First-principles data

rhombohedral Pd4Se3S5 [R3, #146] by PET-OMat-S (machine-learned potential) => average volume per atom 18.7 A^3/atom
rhombohedral SnGeC3 [R3m, #160] by MACE-MPA-0 (machine-learned potential) => average volume per atom 12.7 A^3/atom
hexagonal TaP [P63/mmc, #194] by MACE-MPA-0 (machine-learned potential) => average volume per atom 15.3 A^3/atom
trigonal SnNbS2Se2 [P3m1, #156] by PBE+D3(BJ) => average volume per atom 21.3 A^3/atom
orthorhombic Zn2SnO4 [Pbam, #55] by DFT-PBE => average volume per atom 12.1 A^3/atom
zinc-blende ZnS [F-43m, #216] by DFT-PBEsol => average volume per atom 19.2 A^3/atom [observed: volume 19.78 Å³/atom (diffraction)]
rhombohedral ScGaO3 [R32, #155], at 16 GPa by PET-OMAD-S (machine-learned potential) => average volume per atom 9.9 A^3/atom
Ru4GeSn3 [R3] by DFT-PBEsol => average volume per atom 16.2 A^3/atom